Computed values

GLLB-SC run on 2H-YCuO2 (P63/mmc), at 2.5 GPa finished: calculated smallest direct gap = 4.975 eV
r2SCAN run on D022 NbPd3, (110) in-plane biaxial strain of -0.5% finished: lowest optical phonon at the zone centre (negative if imaginary) = 147.8 cm⁻¹
rSCAN run on IrPtNi2Ge2 (P4mm) finished: density of states within about 0.2 eV of the Fermi level = 0.456 states/eV per atom
r2SCAN+rVV10 run on MgScAgNi (F-43m) finished: density of states within about 0.2 eV of the Fermi level = 0.635 states/eV per atom, mean Fermi velocity = 5.604 10⁵ m/s
PBEsol0+SOC run on ordered Cd0.5Zn0.5O (P-4m2), keeping the MgZnO2 lattice finished: calculated band gap = 2.16 eV
HSE06 run on ScPdNi4 (F-43m), +3% [110] uniaxial strain, lateral dimensions fixed finished: density of states within about 0.2 eV of the Fermi level = 0.769 states/eV per atom, energy relative to the unstrained cell = 8.915 meV/atom, uniaxial stress, positive in tension = 7.327 GPa
PBEsol run on LiCu6Ge (P-6m2), keeping the PdCu6Ge lattice finished: resistivity from phonons at 300 K (in the basal plane) = 11.97 μΩ cm, resistivity from phonons at 300 K (along c) = 7.259 μΩ cm, electron-phonon coupling constant λ = 0.340, electrons' mean free path at 300 K = 12.31 nm
r2SCAN run on AlSb (F-43m) finished: volume = 29.5 Å³ per atom [expt.: volume = 28.86 Å³/atom (diffraction)]
r2SCAN run on SrLaAgCu (F-43m) finished: electron-phonon coupling constant λ = 0.513, electrons' mean free path at 300 K = 4.548 nm
PBEsol run on rhombohedral KIO3 (remark: without LO-TO splitting) finished: highest zone-center phonon frequency = 694 cm⁻¹
PET-OMat-S (machine-learned potential) run on V4Mo2N3 (C2) finished: lowest optical phonon at the zone centre (negative if imaginary) = 162.3 cm⁻¹
r2SCAN run on Ru3Al (Fm-3m) finished: density = 9.852 g/cm³, mean distance to the nearest neighbour = 2.624 Å, lattice constant a = 6.061 Å, mean distance from the Ru site to its 8 nearest neighbours = 2.624 Å